First-principles data

rock-salt calcium sulphide, Ca diffusion via vacancies, doubly negative
functional: RPA+ on r2SCAN's orbitals
remark: not checked against measurements
energy barrier of the shortest elementary jump (4.03 Å): 1.96 eV

alpha-quartz silicon dioxide, Al_Si-B_Si associate
functional: PBE0
remark: the host may rearrange around Al_Si–B_Si(+1)
binding energy for Al_Si⁰ + B_Si⁺ -> (Al_Si–B_Si)⁺ (positive = bound): 1.24 eV

GaO₄PdZn (C2/m), (110) surface plane, terminated by half a layer of Pd over Zn
functional: r²SCAN
Pd magnetic moment (topmost sites, within atomic spheres): 0.66 μB

AlF₆InMg (P312), (0001) surface plane, terminated by half a layer of In over 3 F
functional: r²SCAN
surface energy γ: 0.10 J/m^2

BeCdGe₂P₄ (I4̄), (001) surface plane, terminated by half a layer of P over BeGe, from the bulk band edges
functional: r²SCAN
E_vac − E_CBM: 4.43 eV

LaCoSeO6 (P312), (11-20) surface, ending in O over O and O
functional: r2SCAN+U
surface energy γ: 1.32 J/m^2

Dy2Mo2O7 (I41/a)
functional: r2SCAN+U
remark: 4f levels left out
calculated band gap: 0.85 eV
lab value: Dy2Mo2O7 (Fd-3m): band gap = 0.17 eV (single crystal, 10 K, optical conductivity)

arsenopyrite-type RuSSb, (100) surface plane, terminated by Sb over Ru, from the bulk band edges
functional: r²SCAN
valence band maximum below the vacuum level: 4.95 eV

P₄Sr₃ (Fdd2), Va_Sr defect, 16b position, fractional coordinates 0.0, 0.17, 0.5, optimal growth conditions for forming the defect
functional: r2SCAN+rVV10 with HSE06 band edges
formation energy (charge -2, Fermi level at VBM): 3.62 eV

rock-salt magnesia, interstitial Cu diffusion, singly positive
functional: r²SCAN
3D migration barrier: 0.19 eV

CoCr₄O₈Zn (F4̄3m), (100) surface plane, terminated by half a layer of Co over Cr₂O₂, from the bulk band edges
functional: HSE06
E_vac − E_CBM: 1.62 eV

delta′-strontium metasilicate (P2₁/c), (100) surface plane, terminated by O over O and Si, from the bulk band edges
functional: r²SCAN
valence band maximum below the vacuum level: 7.28 eV

Hf₂Pt₄Sb₄Zr (I4̄2m), Va_Sb defect, 4e position (0, 0, 0.27), grown under conditions most conducive to this defect
functional: r2SCAN with HSE06 band edges
formation energy (charge +3, Fermi level at VBM): 3.95 eV
formation energy (charge +2, Fermi level at VBM): 3.56 eV
formation energy (charge 0, Fermi level at VBM): 3.73 eV
formation energy (charge -1, Fermi level at VBM): 4.33 eV
formation energy (charge -2, Fermi level at VBM): 5.50 eV
formation energy (charge -3, Fermi level at VBM): 6.83 eV

tau7-Al₃Fe₂Si₃, (011) surface plane, terminated by Si over Si and Fe₃Al₄Si
functional: r²SCAN
work function φ: 4.48 eV

CoCr₃ (Pm3̄n), (111) surface plane, terminated by half a layer of Cr over Co
functional: r²SCAN
work function φ: 3.96 eV

CdSe₂Zn (P3m1), Hᵢ defect
functional: HSE06
trap level Et − Ev (+/-): 1.58 eV
trap depth Ec − Et (+/-): 0.18 eV

TaSe (R-3m)
functional: r2SCAN+rVV10
strain ε of the layer when freed from the bulk: -0.2 %
d_interlayer (bulk): 8.79 angstrom
closest atomic contact between neighboring layers: 3.72 angstrom

alpha-Ga4GeO8 (C2/m), interstitial Ge, in the growth that favours it most
functional: r2SCAN with HSE06 band edges
remark: further charges may be stable
formation energy with the Fermi level at midgap: 0.07 eV

Mo₀.₂₅Nb₀.₇₅Se₂ (P6₃/mmc), configurationally random alloy
functional: r2SCAN+rVV10
average volume per atom: 22.0 Å³/atom

rutile-type iridium dioxide, isolated Sn solute atom
functional: r²SCAN
remark: it replaces Ir
dissolution energy at saturation: 0.65 eV
volume change: 4.4 Å³ per solute atom

zinc-blende indium(III) arsenide, Sn_As defect, in the growth limit that most favours this defect
functional: r2SCAN+rVV10 with HSE06 band edges
remark: further charges may be stable
formation energy (charge +1, Fermi level at VBM): 0.97 eV
formation energy (charge 0, Fermi level at VBM): 0.97 eV
formation energy (charge -1, Fermi level at VBM): 1.47 eV

molybdenum sulfoselenide (P3̄m1), F_Se defect, in the growth limit that most favours this defect
functional: r2SCAN+rVV10 with HSE06 band edges
formation energy with the Fermi level at midgap: 1.29 eV

AlGaSb₂ (I4̄2d), Alᵢ defect
functional: HSE06
trap level Et − Ev (+/0): 1.40 eV
trap depth Ec − Et (+/0): 0.01 eV

BPrPt₄ (P6/mmm), (101̄1) surface plane, terminated by Pt over Pt and 2 Pt
functional: r²SCAN
work function φ: 4.98 eV